{"compound": "B₆LaY₂", "space_group": "R3̄m, rhombohedral", "system": "(0001)-plane biaxial strain: +3%, cell clamped out of plane", "method": "HSE06", "density of states within about 0.2 eV of the Fermi energy [states/eV per atom]": 0.333}
{"compound": "Ti5Pt3Ni2Ge5", "space_group": "C2", "system": "at 5 GPa", "method": "HSE12", "theoretical minimum direct band gap [eV]": 1.423}
{"compound": "Ag₅Hf", "space_group": "P4/mmm, tetragonal", "method": "PBEsol", "ΔEf [eV per atom]": 0.01}
{"compound": "orthorhombic CdP₂", "method": "PBEsol", "mh* (harmonic average over directions) [m_0]": 0.537}
{"compound": "hexagonal ZnIn2S4", "space_group": "P-3m1", "method": "rev-vdW-DF2", "cell volume per atom [Å³ per atom]": 23.4, "experimental value": "volume 22.63 Å³/atom (diffraction)"}
{"compound": "VFeNi2", "space_group": "P4/mmm", "system": "+1% biaxial strain in the (001) plane", "method": "LDA", "remark": "doubtful", "net magnetization [Bohr magnetons per atom]": 0.22}
{"compound": "Ag₃F₃O₃S", "space_group": "R3, rhombohedral", "method": "evGW0@r2SCAN", "theoretical minimum direct band gap [eV]": 2.733}
{"compound": "SnTi₃", "space_group": "Pmmn, orthorhombic", "system": "+1% [001] uniaxial strain", "method": "PBEsol", "density of states within about 0.2 eV of the Fermi energy [states/eV per atom]": 1.098, "elastic strain energy [meV/atom]": 0.787, "stress along the uniaxial loading direction (positive for tension) [GPa]": 1.672}
{"compound": "PdSi", "space_group": "F4̄3m, cubic", "method": "SCAN+rVV10", "ΔEf [eV per atom]": -0.02, "experimental value": "PdSi (Pnma): formation enthalpy -54 kJ/mol"}
{"compound": "Li2YbGdF8", "space_group": "I-4", "method": "SevenNet-0 (machine-learned potential)", "bulk modulus [GPa]": 73}
{"compound": "Hg7S2Te5", "space_group": "R3m", "system": "at 1 GPa", "method": "BEEF-vdW", "theoretical E_gap [eV]": 0.00}
{"compound": "CSe2", "space_group": "P42/mnm", "system": "at 4 GPa", "method": "LDA", "cell volume per atom [Å³ per atom]": 21.3}